- chalcopyrite CuInSe2 (I-42d), (110) surface, 6.1 Å film: WC electron affinity 4.30 eV [experiment: CuInSe2 (chalcopyrite, I-42d): electron affinity 4.58 eV (300 K)]
- θ-alumina (001) surface, thickness t = 21.7 Å: PBEsol electron affinity 3.67 eV [experiment: Al2O3 (phase not stated): electron affinity 1 eV]
- InSbTe2Se, freestanding sheet: PBEsol (remark: doubtful) electron affinity 4.35 eV
- MgO (magnesium oxide) (Fm-3m, no. 225), (110)-oriented surface, thickness t = 8.8 Å: HSE06@PBE electron affinity 2.21 eV [experiment: MgO (Fm-3m): electron affinity 0.85 eV]
- Zn5Se2Te3 (11-20) surface (R3m, no. 160), thickness t = 6.3 Å: PBEsol electron affinity 3.75 eV
- Bi2GaSbS6, sheet: LDA (remark: doubtful) electron affinity 5.13 eV
- SiSSe, freestanding sheet: PBE+D3(BJ) (remark: doubtful) electron affinity 5.18 eV
- CaAl2Si2-type BaCd2As2 (10-11) surface (P-3m1, no. 164), thickness t = 10.4 Å: HSE06@PBE electron affinity 3.82 eV
- ZrSSe (P3m1, no. 156), freestanding sheet, thickness of 3 layers: rev-vdW-DF2 (remark: doubtful) electron affinity 5.42 eV
- zircon-type bismuth vanadate (110) surface, thickness t = 5.2 Å: PBE electron affinity 4.55 eV
- wurtzite zinc selenide (10-10) surface (P6_3mc, no. 186), thickness t = 10.3 Å: HSEsol electron affinity 3.57 eV [experiment: ZnSe (F-43m): electron affinity 4.06 eV]
- monoclinic gallium oxide (100) surface, thickness t = 18.2 Å: PBE+D4 electron affinity 5.16 eV [experiment: electron affinity 4 eV (single crystal, (100) face, photoemission spectroscopy)]
- ScAlO3 (C2/m), (100) surface, 10.6 Å film: r²SCAN electron affinity 4.34 eV
- LaAgO2 (11-20) surface (P6_3/mmc, no. 194), thickness t = 7.7 Å: r²SCAN electron affinity 1.62 eV
- Ge3Sn (010) surface (P2_1/m, no. 11), H-capped slab of thickness 4.1 Å: vdW-DF2 electron affinity 3.16 eV
- orthorhombic tridymite (SiO2) (C2221), (110) surface, 13.1 Å film: PBEsol electron affinity 4.75 eV [experiment: SiO2 (phase not stated): electron affinity 0.9 eV]
- ilmenite cadmium metastannate (11-20) surface, thickness t = 8.2 Å: PBEsol electron affinity 5.65 eV
- MgZn2O3 (11-20) surface (P3m1, no. 156), thickness t = 4.9 Å: PBE electron affinity 3.73 eV
- In2AlAs3 (11-20) surface (P3m1, no. 156), thickness t = 8.5 Å: LDA electron affinity 4.30 eV
- TiNbO4 (Pnc2), (010) surface, 9.3 Å film: PBEsol electron affinity 4.61 eV
- Bi2Sb2Se3Te3 (C2/m, no. 12), freestanding sheet, thickness of 2 layers: PBE+D4 electron affinity 4.63 eV
- Sc4AlInN6 (C2/m), (010) surface, 9.4 Å film: r²SCAN electron affinity 2.28 eV
- PbHfO3 (lead hafnate) (Pnma, no. 62), (001)-oriented surface, thickness t = 11.6 Å: PBEsol electron affinity 3.30 eV
- litharge (lead(II) oxide), freestanding sheet, thickness of 2 layers: PBE electron affinity 2.23 eV